First-principles data

Within DD-r2SCANH, a neutral V_Se center in YInSe3 in R3c (supercell size: 30 atoms) is found to have a calculated largest E_g near the Fermi energy of 1.767 eV and a calculated energy separation between the highest filled and lowest empty states of 1.767 eV.

Within HSE06@PBE, a neutral V_O center (site 1 of 4) in ordered Sn0.25Si0.75O2 in C2 (supercell size: 24 atoms) is found to have a calculated largest E_g near the Fermi energy of 4.761 eV and a calculated energy separation between the highest filled and lowest empty states of 4.761 eV.

V substituting for Zr in ZrSiO4 in I41/amd (1 in 8) was studied in HSE12s, where its calculated largest E_g near the Fermi energy equals 4.220 eV, its calculated energy separation between the highest filled and lowest empty states equals 4.220 eV, its total spin magnetic moment of the cell equals 1 μB and its maximum spin magnetic moment on a single atom equals 0.968 μB. When undoped ZrSiO4 (I41/amd) is measured, the band gap is 7.1 eV (estimate from synchrotron-excited luminescence spectra).

Within evGW@r2SCAN, Pb substituting for Te (site 4 of 5) in In7Te10 in R32 (1 in 20) is found to have a calculated largest E_g near the Fermi energy of 1.765 eV and a calculated energy separation between the highest filled and lowest empty states of 1.765 eV.